Simulation summary

## Pt₂Al (Pnma)
r²SCAN results
heat of formation: -0.90 eV atom⁻¹
lab value: Pt2Al (Pmma): formation enthalpy -264 kJ/mol (quoted from the de Boer 1988 and Pretorius 1991 compilations)

## MnTi₇F₂₄ (P1̄)
r2SCAN+U results
remark: the magnetic order is undecided
magnetic moment: 0.34 μ_B/atom

## Bi2TeSe5 (Cmcm)
HSE06 results
calculated E_gap: 0.00 eV

## SnAsTe3 (R3m)
r²SCAN results
volumetric mass density: 6.18 g cm⁻³
E_hull (compound itself excluded from the hull): 34 meV atom⁻¹
energy of cohesion: 2.66 eV atom⁻¹
DOS at EF: 0.48 per eV per atom

## Tl₃TaSe₂S₂ (P4̄2₁m)
r2SCAN+rVV10, without spin-orbit coupling, over all directions results
average electron effective mass: 0.93 m₀

## ZrPd₂ (I4/mmm), neutral missing Pd atom, Pd-rich conditions
r²SCAN results
ΔEf: 1.89 eV

## MgTaPt₆ (Fm3̄m)
r²SCAN results
heat of formation: -0.75 eV atom⁻¹

## Cd2Ir2O7 (Fd-3m)
r2SCAN+rVV10 results
volumetric mass density: 9.33 g cm⁻³
E_hull (compound itself excluded from the hull): -64 meV atom⁻¹
energy of cohesion: 4.52 eV atom⁻¹
DOS at EF: 0.44 per eV per atom

## ordered Zr₀.₀₆₂₅Ti₀.₉₃₇₅O₂ (P4̄m2)
r2SCANh results
cell volume per atom: 11.5 Å³ per atom

## Ta₂Ni₃Ru₃ (P6̄m2)
r²SCAN results
volumetric mass density: 13.01 g cm⁻³
E_hull (compound itself excluded from the hull): 70 meV atom⁻¹
energy of cohesion: 6.33 eV atom⁻¹
DOS at EF: 0.63 per eV per atom

## BaPdGe₂ (Cmcm)
r2SCAN+rVV10 results
heat of formation: -0.67 eV atom⁻¹

## Tb5Au2Bi (I4/mcm)
r²SCAN results
cell volume per atom: 27.1 Å³ per atom